First-principles data

According to DFT (r2SCAN), Pd5BiAs (No. 123) has a ΔHf of -0.33 eV atom⁻¹.
At the DFT (r2SCAN) level, a (11-20)-oriented surface of rhombohedral double perovskite Ba2BiSbO6 (remark: may be polar) shows a surface formation energy of 1.34 J/m2.
According to Boltzmann equation in r2SCAN+rVV10, with Sb's mass set to 209, PbSb2Te4 (R-3m) (temperature: 300, mass of: Sb, mass: 209.0) has a Λ50 at room temperature (phonon BTE, r2SCAN, mass of one element changed) of 10.2 nm.
At the hybrid DFT (HSE06) level, NiWO4 (P2/c) shows an average volume per atom of 10.7 Å3/atom. In experiments on NiWO4 (P2/c), the volume is 10.65 Å³/atom (diffraction).
According to Boltzmann equation in the hybrid HSE06, hexagonal Cs2NaGaF6 (temperature: 300) has a direction-averaged lattice thermal conductivity κ_lat at room temperature from the HSE06 phonon BTE of 0.89 W m-1 K-1, a smallest eigenvalue of κ_lat (HSE06, phonon BTE, T = 300 K) of 0.81 W m-1 K-1, a highest-to-lowest directional ratio of lattice thermal conductivity κl at room temperature obtained by solving the BTE with HSE06 of 1.14, a mean ratio of phonon linewidth to phonon frequency at room temperature from the Boltzmann equation with HSE06 force constants of 6.10 % and a κC/(κP + κC) at room temperature (phonon BTE, HSE06) of 25.00 %.
At the HSE06, on the structure from r2SCAN+U level, BaMo2O3(PO4)(P2O7) (No. 9) shows an electronic dielectric constant of 3.61.
At the hybrid DFT (HSE06) level, Pb3GeTe4 (No. 123) shows a calculated band-gap energy of 0.91 eV.
According to DFT (r2SCAN), NbAu (Cmme) has a signed spin polarisation of the current (majority +, minority −) of 0.00 %, a smallest unscreened plasma frequency for any polarisation direction of 5.09 eV, a plasma frequency maximized over polarization directions of 6.92 eV, a ρ × λ of 8.9 10⁻¹⁶ Ω m², a resistivity × electron MFP, best axis of 6.4 10⁻¹⁶ Ω m² and a ρ × λ (worst-case axis) of 13.7 10⁻¹⁶ Ω m².
According to DFT (r2SCAN), a (115)-oriented surface of SrNi2P4 (No. 70) (nonmagnetic calculation) has a surface formation energy of 0.86 J/m2.
According to DFT (r2SCAN), Sr2CuSi3 (Fmmm) has a net spin moment of 0.00 Bohr magnetons per atom.
According to r2SCAN+rVV10, Li2HgSnSe4 (No. 121) has a net spin moment of 0.00 Bohr magnetons per atom.
At the r2SCANh level, HfSnO4 (No. 65) shows an average volume per atom of 12.3 Å3/atom.
At the r2SCAN+rVV10 level, NaLaSe4 (P4/nbm) shows a shear elastic modulus of 23 GPa and an elastic modulus of 57 GPa.
According to r2SCAN+D3, a (100)-oriented surface of orthorhombic GeS has a surface formation energy of 0.25 J/m2.
According to G0W0 with spin-orbit coupling, baddeleyite-type NbON (No. 14) has a calculated band-gap energy of 2.55 eV. Measurements on NbON (P21/c) find an optical gap of 2.1 eV (at an unstated temperature, on a film).
According to hybrid DFT (HSE06), LaTiSbO6 (No. 149) has a calculated smallest direct band-gap energy Eg,dir of 4.83 eV.
According to Boltzmann equation in r2SCAN, MgSnAsP (No. 24) has a r2SCAN BTE coherent share of κ_lat at room temperature of 0.58 %, a ratio of maximum to minimum directional lattice thermal conductivity at room temperature from the Boltzmann transport equation with the r2SCAN functional of 1.08, a κ_lat along the lowest-conductivity axis (T = 300 K, BTE, r²SCAN) of 12.81 W m-1 K-1, a mode-averaged phonon linewidth normalized by frequency at room temperature with the r2SCAN meta-GGA of 0.8 % and an isotropic average of the lattice thermal conductivity tensor at room temperature (Boltzmann transport, r2SCAN meta-GGA) of 13.36 W m-1 K-1.
At the DFT (r2SCAN) level, a (110)-oriented surface of Nd2Pt2O7 (No. 227) (remark: may be polar) shows a surface formation energy of 1.69 J/m2.
At the r2SCAN+U level, NaCrO(AsO4) (No. 15) shows a density ρ of 4.20 g/cm^3, a formation energy with respect to competing phases of 13 meV per atom and a total density of states (TDOS) at EF of 0.04 per eV per atom.
At the DFT (r2SCAN) level, P2Te2O9 (Cc) shows an average volume per atom of 13.2 Å3/atom. In experiments on P2Te2O9 (Cc), the volume is 13.21 Å³/atom (298 K, diffraction).
According to r2SCAN+rVV10, a (010)-oriented surface of Ga5As3S3 (No. 8) has a surface formation energy of 0.73 J/m2.
According to hybrid DFT (HSE06), Hg2BeTe3 (Cmc21) has a calculated smallest direct band-gap energy Eg,dir of 1.16 eV.
According to DFT (r2SCAN), Lu2MoO6 (C2/c) has a κph,a (300 K, r2SCAN BTE) of 2.46 W m-1 K-1, a κL along b at room temperature (r2SCAN, phonon BTE) of 2.22 W m-1 K-1, a lattice thermal conductivity κL in the c direction at room temperature from the phonon BTE with the r2SCAN functional of 3.11 W m-1 K-1, a MFP below which phonons contribute 50% of κ_lat at room temperature (r²SCAN, BTE) of 22.3 nm, an average LTC at room temperature excluding isotope scattering, from r2SCAN Boltzmann transport calculations of 2.65 W m-1 K-1 and a fractional four-phonon contribution to the inverse lifetime of heat-carrying phonons at room temperature from Boltzmann transport theory at the r2SCAN level of 5.8 %.
According to r2SCAN+U+rVV10, FeIrBr6 (No. 163) (remark: without scattering by spins) has an a-axis lattice thermal conductivity κ_lat at room temperature (r2SCAN+U, phonon BTE) of 3.63 W m-1 K-1, a b-axis κL at room temperature from the phonon BTE with r2SCAN+U of 3.63 W m-1 K-1, a κL along c at room temperature (r2SCAN+U, phonon BTE) of 0.78 W m-1 K-1, a r2SCAN+U BTE mean phonon thermal conductivity at room temperature neglecting phonon-isotope scattering of 2.69 W m-1 K-1 and a largest eigenvalue of the κ_lat tensor (r2SCAN+U+vdW, T = 300 K) of 3.6 W m-1 K-1.
At the DFT (r2SCAN) level, Sc4BSe3 (No. 65) shows a compression modulus of 91 GPa.
According to r2SCAN+rVV10, CrSbS3 (Pnma) (remark: without scattering by spins) has a κph,a (300 K, r2SCAN BTE) of 2.03 W m-1 K-1, a κL along b at room temperature (r2SCAN, phonon BTE) of 7.67 W m-1 K-1, a lattice thermal conductivity κL in the c direction at room temperature from the phonon BTE with the r2SCAN functional of 1.57 W m-1 K-1, an average LTC at room temperature excluding isotope scattering, from r2SCAN Boltzmann transport calculations of 3.80 W m-1 K-1 and a lattice contribution to the thermal conductivity at room temperature, maximized over direction (Boltzmann equation, r2SCAN functional) of 7.67 W m-1 K-1.
At the DFT (r2SCAN) level, a (110)-oriented surface of Pt5Ge (No. 12) shows a surface formation energy of 1.52 J/m2.
According to r2SCAN+rVV10, Ag2CdSnTe4 (No. 82) has a compression modulus of 44 GPa.
At the Boltzmann equation in r2SCAN, with Bi's mass set to 121.8 level, AcBi (No. 225) (temperature: 300, mass of: Bi, mass: 121.8) (remark: without scattering by electrons; metallic, and in good metals electrons carry most of the heat; the lattice part leaves out scattering by electrons, so may be too high) shows an average lattice thermal conductivity at room temperature (BTE, r2SCAN) with the atomic mass of one element changed of 10.18 W m-1 K-1, a largest principal value of the r2SCAN BTE lattice thermal conductivity tensor at room temperature with the mass of one element artificially altered of 10.18 W m-1 K-1, a minimum over directions of the lattice thermal conductivity κl at room temperature from r2SCAN Boltzmann transport with mass substitution on one element of 10.18 W m-1 K-1, a κ_lat (avg., isotopically pure, 300 K, r2SCAN-BTE, mass of one element modified) of 10.18 W m-1 K-1, a κL along a at room temperature (BTE, r2SCAN, one element's mass modified) of 10.18 W m-1 K-1 and a r2SCAN lattice thermal conductivity κ_lat in the b direction at room temperature from the Boltzmann transport equation with one element's mass altered of 10.18 W m-1 K-1.
According to HSEsol, of the electrons alone, at long wavelengths, Al5As3S3 (No. 8) has an optical anisotropy Δn of 0.059 and a n of 2.518.
At the HSE06, on the structure from r2SCAN+U, of the electrons alone, at long wavelengths level, ZnCo3Fe8O16 (No. 115) shows an optical anisotropy Δn of 0.003 and a n of 2.240.
According to harmonic phonons in HSE06 (as a correction to r2SCAN's), Sr2Ge (No. 225) (element: Ge) has a HSE06 frequency of the softest zone-centre optic mode (negative when imaginary) of 120 cm-1, an ω_max(Γ) (HSE06, no LO-TO splitting) of 123 cm-1, a wavenumber of the softest cell-doubling phonon with the HSE06 hybrid functional (negative when imaginary) of 38 cm-1, a frequency of the most unstable phonon mode in HSE06 (negative, or 0 if all modes are stable) of 0 cm-1, a HSE06 maximum phonon frequency ω_max of 160 cm-1 and an average phonon frequency (HSE06) of 102 cm-1.